r2SCAN meta-GGA run on tetragonal SnTiRh2 in I4/mmm finished: energy of formation = -0.78 eV per atom
DFT-LDA run on monoclinic SnTl2S3 in C2/m finished: energy of formation = -0.36 eV per atom
r2SCAN-L run on orthorhombic Ni4B3 finished: energy of formation = -0.24 eV per atom [measured: formation enthalpy -0.2652 eV/atom (orthorhombic, 298 K)]
optB86b-vdW run on olivine-type Al2BeO4 finished: energy of formation = -3.16 eV per atom [measured: formation enthalpy -2301 kJ/mol (298 K, Kubaschewski's thermochemical tables)]
rVV10 run on chalcopyrite GaCuSe2 finished: energy of formation = -0.44 eV per atom [measured: formation enthalpy -316.6 kJ/mol]
BLYP run on monoclinic In2Na2GeS6 in Cc finished: energy of formation = -0.81 eV per atom
DFT (PBEsol) run on villiaumite (NaF) finished: energy of formation = -2.70 eV per atom [measured: formation enthalpy -135.95 kcal/mol (291 K)]
revTPSS run on Heusler AlTaNi2 finished: energy of formation = -0.45 eV per atom
PBE0 run on perite BiPbO2Cl finished: energy of formation = -1.27 eV per atom
r2SCAN meta-GGA run on cubic In2O3 finished: energy of formation = -1.84 eV per atom [measured: formation enthalpy -925.27 kJ/mol, or -1.918 eV/atom (298 K)]
revPBE run on xenotime YbPO4 finished: energy of formation = -2.53 eV per atom [measured: formation enthalpy -1937 kJ/mol (powder, 298 K, oxide-melt drop solution calorimetry)]
PBE0 run on β-Na2S2 in P63/mmc finished: energy of formation = -0.94 eV per atom [measured: formation enthalpy -398 kJ/mol (powder, 298.15 K, experimental value quoted from the National Bureau of Standards tables)]
r2SCAN meta-GGA run on zinc-blende GaP in F-43m finished: energy of formation = -0.53 eV per atom [measured: formation enthalpy -0.5312 eV/atom (cubic, 298 K)]
revPBE+D3 run on eta-TiNi3 in P63/mmc finished: energy of formation = -0.53 eV per atom [measured: formation enthalpy -33.5 kcal/mol (hexagonal, 298 K)]
optB88-vdW run on rhombohedral CrSc3O6 in R-3 finished: energy of formation = -3.46 eV per atom
r2SCAN0 run on rock-salt YN in Fm-3m finished: energy of formation = -1.98 eV per atom [measured: formation enthalpy -71 kcal/mol (298 K)]
r2SCAN meta-GGA run on Heusler Ru2MnSi in Fm-3m finished: energy of formation = -0.57 eV per atom
r2SCAN meta-GGA run on orthorhombic SiS2 finished: energy of formation = -0.76 eV per atom [measured: formation enthalpy -250.6 kJ/mol (298 K)]
vdW-DF3-opt2 run on rock-salt YS in Fm-3m finished: energy of formation = -2.18 eV per atom
DFT-LDA run on orthorhombic HgCl2 in Pnma finished: energy of formation = -0.77 eV per atom [measured: formation enthalpy -230.1 kJ/mol (orthorhombic, 298 K)]
MS2 run on bertrandite Be4Si2O9H2 finished: energy of formation = -2.52 eV per atom
vdW-DF3-opt2 run on hexagonal Hg3AsS4Cl in P63mc finished: energy of formation = -0.28 eV per atom
DFT (PBE) run on hexagonal SnIrZr in P-62c finished: energy of formation = -0.75 eV per atom
r2SCAN meta-GGA run on D019 Mg0.75Cd0.25 finished: energy of formation = -0.08 eV per atom [measured: formation enthalpy -22.6 kJ/mol for Mg3Cd (298 K)]